{"formula": "MgGa2", "sg": "I4/mmm, No. 139", "xc": "WC", "remark": "doubtful", "mean Fermi velocity [10⁵ m/s]": 11.00}
{"formula": "MgSc2Fe", "sg": "P4/mmm", "xc": "PBEsol", "remark": "doubtful", "mean Fermi velocity [10⁵ m/s]": 3.242}
{"formula": "LiNbPt2", "sg": "P4/mmm", "xc": "LDA", "remark": "doubtful", "mean Fermi velocity [10⁵ m/s]": 5.434}
{"formula": "CoNi3", "sg": "P-6m2, No. 187", "case": "(0001) plane strained biaxially by +1.5%", "xc": "LDA", "mean Fermi velocity [10⁵ m/s]": 2.392, "spin polarisation near the Fermi level [%]": -76.24, "largest spin moment on one atom [μB]": 1.650, "energy relative to the unstrained cell [meV/atom]": 7.143, "mean in-plane stress, positive in tension [GPa]": 6.982, "measured": "unstrained CoNi3 (Fm-3m): ordered moment 1.9 μB (for Co, neutron diffraction)"}
{"formula": "Cu2Se", "sg": "P-3m1", "xc": "r²SCAN+rVV10", "remark": "doubtful", "mean Fermi velocity [10⁵ m/s]": 4.846}
{"formula": "La2CoAg", "sg": "P4/mmm, No. 123", "xc": "PBEsol", "remark": "doubtful", "mean Fermi velocity [10⁵ m/s]": 3.673}
{"formula": "Fe3Ni", "sg": "R-3m", "xc": "r²SCAN", "mean Fermi velocity [10⁵ m/s]": 4.691, "spin polarisation near the Fermi level [%]": -52.66, "shear modulus (Hill average) [GPa]": 85.45, "Young's modulus (Hill average) [GPa]": 222.5, "elastic constant C11 [GPa]": 331.2, "elastic constant C12 [GPa]": 150.4}
{"formula": "PtCu3", "sg": "Pm-3m", "case": "+2% biaxial strain in the (110) plane, other dimensions held", "xc": "TM", "remark": "doubtful", "mean Fermi velocity [10⁵ m/s]": 5.161}
{"formula": "RuIrCuZn", "sg": "F-43m", "case": "on the lattice of FeIrCuZn", "xc": "r²SCAN", "mean Fermi velocity [10⁵ m/s]": 2.371}
{"formula": "Ti2CrAg", "sg": "P4/mmm, No. 123", "case": "using the Zr2CrAg cell parameters", "xc": "AM05", "remark": "doubtful", "mean Fermi velocity [10⁵ m/s]": 2.512}
{"formula": "MnCoPtNi", "sg": "Pmmm", "xc": "vdW-DF2", "remark": "doubtful", "mean Fermi velocity [10⁵ m/s]": 2.504}
{"formula": "Ba2IrAu", "sg": "R3m, No. 160", "case": "(0001) plane strained biaxially by -2.4%", "xc": "LDA", "mean Fermi velocity [10⁵ m/s]": 2.411, "energy relative to the unstrained cell [meV/atom]": 16.35, "mean in-plane stress, positive in tension [GPa]": -3.250}
{"formula": "Co2FeSi", "sg": "Fm-3m, No. 225", "case": "+3.6% [001]/[110] shear strain", "xc": "optPBE-vdW", "mean Fermi velocity [10⁵ m/s]": 2.077, "spin polarisation near the Fermi level [%]": -69.04, "largest spin moment on one atom [μB]": 2.728, "energy relative to the unstrained cell [meV/atom]": 5.590, "shear stress [GPa]": 4.374, "measured": "unstrained Co2FeSi (L2_1 full Heusler, Fm-3m): ordered moment 2.6 μB (for Fe, 300 K, XMCD at L2)"}
{"formula": "Co3Ni", "sg": "I4/mmm", "case": "at 2 GPa", "xc": "PBEsol", "mean Fermi velocity [10⁵ m/s]": 3.077, "spin polarisation near the Fermi level [%]": -70.99, "largest spin moment on one atom [μB]": 1.735}
{"formula": "HfWCSi", "sg": "R3m, No. 160", "xc": "PBEsol", "mean Fermi velocity [10⁵ m/s]": 3.866}
{"formula": "NiAs-type ScTe", "sg": "P63/mmc", "case": "+2.25% shear strain between [1-100] and [11-20]", "xc": "MS2", "remark": "doubtful", "mean Fermi velocity [10⁵ m/s]": 3.115}
{"formula": "AuAgIn2", "sg": "P3m1, No. 156", "case": "at p = 3 GPa", "xc": "PBEsol", "remark": "doubtful", "mean Fermi velocity [10⁵ m/s]": 9.667}
{"formula": "Sr2CoGe", "sg": "R3m, No. 160", "case": "uniaxial ε_[0001] = +2%, ε_⊥ = 0", "xc": "PBEsol", "remark": "doubtful", "mean Fermi velocity [10⁵ m/s]": 2.617}
{"formula": "HfPo", "sg": "P6_3/mmc, No. 194", "xc": "r²SCAN", "mean Fermi velocity [10⁵ m/s]": 2.289}
{"formula": "BaAu2", "sg": "P6/mmm, No. 191", "xc": "r²SCAN+SOC", "remark": "doubtful", "mean Fermi velocity [10⁵ m/s]": 6.609}
{"formula": "TiRh", "sg": "P4/mmm", "case": "+1.5% uniaxial strain along [001]", "xc": "HSE12s", "mean Fermi velocity [10⁵ m/s]": 5.926}
{"formula": "TiNi2Pt", "sg": "P4/mmm, No. 123", "xc": "HSE06", "mean Fermi velocity [10⁵ m/s]": 4.277}
{"formula": "simple cubic silicon", "xc": "r²SCAN+rVV10", "remark": "doubtful", "mean Fermi velocity [10⁵ m/s]": 13.55}
{"formula": "NiAs-type ZrTe", "sg": "P63/mmc", "xc": "MS2", "remark": "doubtful", "mean Fermi velocity [10⁵ m/s]": 3.213}